At the r2SCAN level, TiCdGa2 (P4/mmm) shows a lowest zone-centre optic mode frequency (negative when imaginary) of 114.2 cm⁻¹.
At the PBEsol level, orthorhombic Sc₂InYN₄ (Cmmm, orthorhombic) shows a Debye temperature from elastic wave velocities of 642.8 K.
At the PET-OMat-S (machine-learned potential) level, monoclinic Ca₂HfZrN₄ (P2/m, monoclinic) shows a K_0 of 161 GPa.
At the PET-MAD-S 1.6 (machine-learned potential) level, Hg3Zn2Se5 (R3m) (remark: without LO-TO splitting) shows a maximum zone-center phonon frequency (no LO-TO splitting) of 222 cm⁻¹.
According to r2SCAN, Ca2AsCl (P4/mmm) has a hole conductivity effective mass (directional harmonic mean) of 0.203 mₑ.
Measurements on AgTlTe (Pnma) find a volume of 27.63 Å³/atom (diffraction). According to r2SCAN, AgTlTe (Pnma) has a V/N of 28.5 A^3/atom.
According to r2SCAN+D4, monoclinic BaHBrCl (Pm, monoclinic) has a static k value of 7.9.
At the HSE06 level, monoclinic CaPbCdO₂Br₂ (Cm, monoclinic) (remark: without LO-TO splitting) shows a maximum zone-center phonon frequency (no LO-TO splitting) of 500 cm⁻¹.